At the PBEsol level, trigonal Sc$_3$C$_2$ in P$\bar{3}$m1 (at 10 GPa) (remark: without LO-TO splitting) shows a maximum zone-center phonon frequency (no LO-TO splitting) of 574 cm-1. At the HSE06 level, ordered GeS$_{0.2}$Se$_{0.2}$Te$_{0.6}$ in Cm ((001) biaxial strain, ε = +1%) (remark: without LO-TO splitting) shows a maximum zone-center phonon frequency (no LO-TO splitting) of 258 cm-1. According to r2SCAN, rhombohedral In$_2$GaAl$_2$N$_5$ in R3m (remark: without LO-TO splitting) has a maximum zone-center phonon frequency (no LO-TO splitting) of 836 cm-1. At the PBEsol level, tetragonal YPd$_5$Ga in P4/mmm (remark: without LO-TO splitting) shows a maximum zone-center phonon frequency (no LO-TO splitting) of 243 cm-1. At the r2SCAN+rVV10 level, trigonal SnTiS$_2$Se$_2$ in P3m1 (at 4 GPa) (remark: without LO-TO splitting) shows a maximum zone-center phonon frequency (no LO-TO splitting) of 366 cm-1. According to PBEsol, orthorhombic Ga$_2$AlSb$_3$ in C222 (remark: without LO-TO splitting) has a maximum zone-center phonon frequency (no LO-TO splitting) of 316 cm-1. According to r2SCAN, monoclinic InAl$_2$As$_2$Bi in Pm (remark: without LO-TO splitting) has a maximum zone-center phonon frequency (no LO-TO splitting) of 348 cm-1. At the PBEsol level, rhombohedral In$_4$AlPAs$_4$ in R3m (-3% uniaxial deformation along [11$\bar{2}$0]) (remark: without LO-TO splitting) shows a maximum zone-center phonon frequency (no LO-TO splitting) of 355 cm-1. According to PBEsol, orthorhombic Al$_3$SbTe$_2$ in Immm (remark: without LO-TO splitting) has a maximum zone-center phonon frequency (no LO-TO splitting) of 225 cm-1. According to LDA, orthorhombic Pb$_3$Se$_4$ in Pbam (remark: without LO-TO splitting) has a maximum zone-center phonon frequency (no LO-TO splitting) of 163 cm-1. According to HSE06, tetragonal ScPt$_5$Al$_2$ in I4/mmm (same cell size and shape as YPt$_5$Al$_2$) (remark: without LO-TO splitting) has a maximum zone-center phonon frequency (no LO-TO splitting) of 337 cm-1. According to PBEsol, monoclinic BaAg$_2$SnS$_2$Se$_2$ in C2 (+2% biaxial strain parallel to (001)) (remark: without LO-TO splitting) has a maximum zone-center phonon frequency (no LO-TO splitting) of 331 cm-1. At the PET-OMAD-S (machine-learned potential) level, rhombohedral SnZrI$_6$ in R$\bar{3}$ (remark: without LO-TO splitting) shows a maximum zone-center phonon frequency (no LO-TO splitting) of 160 cm-1. At the PBEsol level, trigonal Ni$_3$Ga$_2$Zn in P$\bar{3}$m1 (remark: without LO-TO splitting) shows a maximum zone-center phonon frequency (no LO-TO splitting) of 240 cm-1. According to LDA, trigonal Pb$_2$CdI$_6$ in P$\bar{3}$1m (remark: without LO-TO splitting) has a maximum zone-center phonon frequency (no LO-TO splitting) of 128 cm-1. At the SevenNet-l3i5 (machine-learned potential) level, MgCu2Zn2O5 in R3m (on the lattice of MgCd2Zn2O5) (remark: without LO-TO splitting) shows a maximum zone-center phonon frequency (no LO-TO splitting) of 398 cm-1. At the r2SCAN level, hexagonal LaTeF in P$\bar{6}$m2 (remark: without LO-TO splitting) shows a maximum zone-center phonon frequency (no LO-TO splitting) of 252 cm-1. At the PBEsol level, monoclinic ordered Sn$_{0.25}$Si$_{0.25}$Ge$_{0.5}$ in Pm (-1% uniaxial deformation along [010]) (remark: without LO-TO splitting) shows a maximum zone-center phonon frequency (no LO-TO splitting) of 376 cm-1. At the r2SCAN+D4 level, anticotunnite Li$_2$O (-1% uniaxial deformation along [010]) (remark: without LO-TO splitting) shows a maximum zone-center phonon frequency (no LO-TO splitting) of 696 cm-1. When unstrained Li2O (antifluorite, Fm-3m) is measured, the highest zone-centre phonon is 520 cm⁻¹ (powder, Raman spectroscopy). At the PBEsol level, orthorhombic MoGaB$_4$ in Immm (remark: without LO-TO splitting) shows a maximum zone-center phonon frequency (no LO-TO splitting) of 938 cm-1. According to EAM (force field), tetragonal Zr$_4$PtCu in I422 (remark: without LO-TO splitting) has a maximum zone-center phonon frequency (no LO-TO splitting) of 226 cm-1. According to PET-OMat-S (machine-learned potential), Nb2CSi in Pmn21 (remark: without LO-TO splitting) has a maximum zone-center phonon frequency (no LO-TO splitting) of 662 cm-1. At the PBEsol level, tetragonal NaLi$_2$F$_3$ in I4/mmm (remark: without LO-TO splitting) shows a maximum zone-center phonon frequency (no LO-TO splitting) of 516 cm-1. At the PBEsol level, CuZnHgBSe4 in I-4 (on the lattice of CuZnHgBS4) (remark: without LO-TO splitting) shows a maximum zone-center phonon frequency (no LO-TO splitting) of 719 cm-1.